Calculated properties

[DFT-HSE06] TiSiO4 (P321): theoretical Eg = 5.3 eV
[SCAN] ordered W0.5Mo0.5Te2 (P-6m2, no. 187), substitutional Ta impurity at the Mo site, 1 of 4 replaced (remark: doubtful: it includes the strain energy of another functional's geometry): substitution energy = 0.0 eV
[DFT-PBEsol] TiNiGe2 (Pmn21): ΔHf = -0.4 eV/atom
[MEAM (force field)] B19 PtTi: V/N = 16 Å^3/atom; vs lab value: PtTi (Pm-3m): volume 16.26 Å³/atom (diffraction)
[DFT (LDA)] ordered Sn0.5Si0.5O2 (Cmmm, no. 65), neutral Sn vacancy, +1.5% biaxial strain in the (001) plane ({001} in the parent tetragonal cell), 24-atom supercell, referenced to the pure elements (remark: doubtful: it includes the strain energy of another functional's geometry): formation enthalpy = 9.4 eV
[DFT-r2SCAN] orthorhombic magnesium silicon nitride (100) (Pna21, no. 33), 13.3-Å-thick slab (remark: doubtful: it includes the strain energy of another functional's geometry): surface formation energy = 2.1 J/m^2
[DFT-PBE] Al2CuIr (Pmmm, no. 47), substitutional Si impurity at the Al site, biaxial ε∥ = -3% on (100), 6.25% Si: D(E) averaged from about 0.4 eV below to about 0.4 eV above EF = 0.337 states/eV per atom
[PBE+D3(BJ)] HfZrBr8 (P2) (remark: doubtful): electron effective mass = 5.11 m0
[DFT-PBEsol] WZ indium phosphide (10-10), 7.2-Å-thick slab: surface formation energy = 0.6 J/m^2; vs lab value: InP (F-43m): surface energy 0.86 J/m² ((110) face, fracture surface energy)
[DFT-r2SCAN] Cd2ClP (11-20) (R3m, no. 160), 6.5-Å-thick slab: ionization potential = 5.5 eV
[DFT (LDA)] defect chalcopyrite zinc thiogallate, substitutional N impurity at the S site, 1 of 20 replaced: net spin magnetisation per cell = 1 μB, maximum local spin moment = 0.700 μB
[PW91] HfSeTe (P3m1, no. 156), isolated sheet, 2L: D(E) averaged from about 0.2 eV below to about 0.2 eV above EF = 0.218 states/eV per atom
[BLYP] Ag5CdSn2 (Pmm2), Zn substituting for Cd, 1 in 4: D(E) averaged from about 0.4 eV below to about 0.4 eV above EF = 0.270 states/eV per atom
[optB88-vdW] CHf2N2Nb (P3m1, no. 156), neutral C vacancy, simulation box of 24 atoms: D(E) averaged from about 0.4 eV below to about 0.4 eV above EF = 0.324 states/eV per atom
[DFT-PBEsol] MnNiP (P-62m, no. 189), substitutional Se impurity at the P site (next to 3 Mn and 6 Ni), 16.7% Se-doped: D(E) averaged from about 0.4 eV below to about 0.4 eV above EF = 0.698 states/eV per atom, electron spin polarization in an energy window around EF = -38.15 %, net spin magnetisation per cell = 13.36 μB, maximum local spin moment = 2.208 μB
[DFT-PBEsol] AlAsGaN (P3m1, no. 156), substitutional S impurity at the As site, 25% S-doped: D(E) averaged from about 0.4 eV below to about 0.4 eV above EF = 0.163 states/eV per atom
[revTPSS] InAl5 (C2/m): D(E) averaged from about 0.4 eV below to about 0.4 eV above EF = 0.429 states/eV per atom
[DFT-PBE] hcp Ru (P63/mmc): V/N = 14 Å^3/atom; vs lab value: volume 13.57 Å³/atom (diffraction)
[DFT-PBEsol] LaSi2TaO8 (I-4m2), (100) surface, 6.9 Å film: surface formation energy = 0.5 J/m^2
[DFT-PBEsol] Ge3Si3N8 (C2), neutral Si vacancy (site 1 of 2), 28-atom cell (remark: doubtful): maximum local spin moment = 0.489 μB
[r²SCAN+D3(BJ)-ATM] MoNb2S10W2 (Cm, no. 8), isolated sheet, 2L: vacuum work function = 6.0 eV
[DFT-PBE] HfO10SnW2 (Cm, no. 8): average distance between Sn and its 5 nearest neighbours = 2.045 Å, average distance between Hf and its 5 nearest neighbours = 2.074 Å
[DFT-r2SCAN] MgGeFe4O8 (F-43m): D(E) averaged from about 0.4 eV below to about 0.4 eV above EF = 0.392 states/eV per atom, electron spin polarization in an energy window around EF = -99.93 %, maximum local spin moment = 3.912 μB
[DFT-PBEsol] rock-salt barium telluride (110), 4.9-Å-thick slab: surface formation energy = 0.5 J/m^2